| compound | symmetry | system | functional | remark | result | experiment |
|---|---|---|---|---|---|---|
| C7H7FO4 | P-1 | - | r2SCAN+D3(BJ) | - | volume 9.4 Å3/atom | - |
| TiIrGe | P-6m2 | - | HISS | - | density of states within about 0.2 eV of the Fermi energy 0.454 states/eV per atom; average band velocity magnitude at E$_{F}$ 6.194 10⁵ m/s; modulus of rigidity (Hill average) 92.78 GPa; VRH-averaged elastic modulus E 245.8 GPa; relative energy E$_{rel}$ (reference: Pnma structure) 35.48 meV per atom; Poisson's ratio (Voigt–Reuss–Hill average) 0.325 | - |
| ZrCu$_{4}$Cd | F-43m, cubic | - | DFT-LDA | - | ΔE$_{f}$ -0.20 eV/atom | - |
| ordered Hg$_{0.2}$Cd$_{0.8}$S$_{0.6}$Se$_{0.4}$ | Imm2, orthorhombic | - | GGA-PBEsol | - | volume 26.3 Å3/atom | - |
| Ba2Fe3O5 | Cmmm | - | GGA-PBEsol | - | ΔE$_{f}$ -1.72 eV/atom | - |
| Na$_{2}$ScPSe$_{2}$S$_{2}$ | P2/m, monoclinic | - | DFT-LDA | doubtful: it includes the strain energy of another functional's geometry | ΔE$_{f}$ -1.20 eV/atom | - |
| UAs | P63/mmc | started as NiAs type | GGA-PBEsol | without LO-TO splitting | highest optical phonon frequency at Γ 186 cm^-1 | - |
| V$_{2}$RuNi$_{2}$Si$_{4}$ | P3m1, trigonal | - | DFT-LDA | - | ΔE$_{f}$ -0.19 eV/atom | - |
| ordered Mg$_{0.75}$Zn$_{0.25}$S$_{0.25}$Te$_{0.25}$Se$_{0.5}$ | Amm2, orthorhombic | - | HSE | - | conduction-band effective mass 0.21 mₑ | - |
| tin(IV) sulfide | P2$_{1}$/c, monoclinic | under biaxial strain of -3% in the (100) plane | r2SCAN+D3(BJ) | - | volume 26.0 Å3/atom | - |
| C$_{2}$F$_{6}$Se | P2$_{1}$/m, monoclinic | - | rev-vdW-DF2 | doubtful: two programs disagree under rev-vdW-DF2 | volume 14.2 Å3/atom | - |
| Ti$_{3}$Mo$_{4}$ | I4/mmm, tetragonal | - | HSE | - | ΔE$_{f}$ -0.08 eV/atom | - |
| Sn5S2SeTe2 | R-3m | +0.8% biaxial strain in the (0001) plane | r²SCAN | - | lattice strain perpendicular to the (0001) planes -0.800 % | - |
| Fe2Pt5Ni3 | C2/m | -1% uniaxial strain along [010] | GGA-PBEsol | - | calculated band gap 0.00 eV | - |
| rutile tungsten dioxide | - | under 3 GPa | r²SCAN | - | volume 11.0 Å3/atom | WO2 (P21/c) at ambient pressure: volume = 11.09 Å³/atom (diffraction) |
| YB12 | Fm-3m | - | HSE | - | ΔE$_{f}$ -0.25 eV/atom | - |